DFT results

formula & symmetry & case & functional & remark & result & experiment \\
\hline
Li₅V₂F₁₃ & C2/m, monoclinic & - & DFT-r2SCAN & - & largest spin moment on one atom 0.990 μB & - \\
CsNiBO₃ & P2₁2₁2₁, orthorhombic & - & DFT-r2SCAN & - & largest spin moment on one atom 1.640 μB & - \\
MnBi₂Te₄ & - & 2D sheet, +0.8% biaxial strain in its plane & DFT-PBEsol & - & largest spin moment on one atom 4.060 μB; energy relative to the unstrained cell 0.648 meV/atom; mean in-plane stress, positive in tension 0.753 N/m & - \\
Na2MnF4 & I4/mmm & - & DFT (LDA) & - & largest spin moment on one atom 4.727 μB & - \\
MnVO₃ & R3̄, rhombohedral & at 1.5 GPa & DFT-PBEsol & - & largest spin moment on one atom 3.916 μB & - \\
MnNiF4 & Cmmm & - & LAK & not the ground state & largest spin moment on one atom 4.626 μB & - \\
TaNiGe & Pnma & - & DFT-PBE & - & largest spin moment on one atom 0.000 μB & - \\
CdMnSe₂ & Pm, monoclinic & +3% biaxial strain in the (100) plane & DFT-PBEsol & - & largest spin moment on one atom 4.069 μB; energy relative to the unstrained cell 11.59 meV/atom; mean in-plane stress, positive in tension 2.460 GPa & - \\
InMn7O12 & C2/m & - & PBE+U & - & largest spin moment on one atom 4.070 μB & - \\
Cs₂Mn₃HfF₁₂ & R3̄m, rhombohedral & - & DFT-r2SCAN & - & largest spin moment on one atom 4.620 μB & - \\
NiVBi2O8 & Imm2 & - & DFT-r2SCAN & - & largest spin moment on one atom 1.650 μB & - \\
CaNdZnTaO₆ & F4̄3m, cubic & on the lattice of SrNdZnTaO6 & DFT-PBE & - & largest spin moment on one atom 2.978 μB & - \\
Na8Ni5O10 & Cm & - & PBE+U & - & largest spin moment on one atom 1.060 μB & - \\
NaFeGe₃O₈ & P1̄, triclinic & - & DFT-r2SCAN & - & largest spin moment on one atom 4.070 μB & - \\
Ag₂Fe₂B₂O₇ & Cc, monoclinic & - & PBE+U & - & largest spin moment on one atom 4.220 μB & - \\
CuCrO₂ & C2/m, monoclinic & - & DFT-PBEsol & - & largest spin moment on one atom 2.661 μB & CuCrO2 (R-3m): ordered moment 2.8 μB (for Cr, give or take 0.2, the largest moment of an elliptical helix, at 5 K, by neutron diffraction, on a single crystal) \\